Simulation summary

When Sc3BPb (space group Pm-3m) is calculated with PBEsol, the bulk modulus B0 is 85 GPa.
As measured, SrSe (Fm-3m) has a bulk modulus of 45 GPa. We ran PBE on rock-salt SrSe (space group Fm-3m) and found that its bulk modulus B0 is 41 GPa.
When tetragonal Mg₆N₂PSb (space group #123) is calculated with PBEsol, the bulk modulus B0 is 90 GPa.
We ran PBE on trigonal InGaAs₂ (space group #156) and found that its bulk modulus B0 is 50 GPa.
When monoclinic InGaAlN₃ (space group #8) is calculated with r²SCAN, the bulk modulus B0 is 180 GPa.
When cubic Ti₂CrPt (space group #225) is calculated with PET-OMat-S (machine-learned potential), the bulk modulus B0 is 182 GPa.
We ran MACE-MPA-0+D3(BJ) (machine-learned potential) on tetragonal MgSn₅O₆ (space group #99) and found that its bulk modulus B0 is 51 GPa.
We ran SevenNet-0 (machine-learned potential) on AsNbO4 (space group Cmmm) and found that its bulk modulus B0 is 129 GPa.
When tetragonal TiSi₅N₈ (space group #82) is calculated with MACE-MPA-0 (machine-learned potential), the bulk modulus B0 is 227 GPa.
We ran MACE-MPA-0+D3(BJ) (machine-learned potential) on rhombohedral Sc₃In₂N₅ (space group #166) and found that its bulk modulus B0 is 192 GPa.
We ran PET-MAD-S 1.6 (machine-learned potential) on orthorhombic In₅P₂As₂Sb (space group #44) and found that its bulk modulus B0 is 56 GPa.
We ran PBEsol on tetragonal Zr₂CN (space group #123) and found that its bulk modulus B0 is 254 GPa.
We ran SevenNet-0 (machine-learned potential) on ThVB4 (space group Cmmm) and found that its bulk modulus B0 is 224 GPa.
We ran PET-OMat-S (machine-learned potential) on tetragonal MgMnS₂ (space group #115) and found that its bulk modulus B0 is 58 GPa.
We ran SevenNet-0+D3(BJ) (machine-learned potential) on rhombohedral La₂YAlO₆ (space group #148) and found that its bulk modulus B0 is 141 GPa.
Experimentally, NbO2 (distorted rutile (alpha), I41/a) has a bulk modulus of 236 GPa (single crystal, ultrasonic measurements). When NbO2 (space group Pa-3) is calculated with LDA, the bulk modulus B0 is 287 GPa.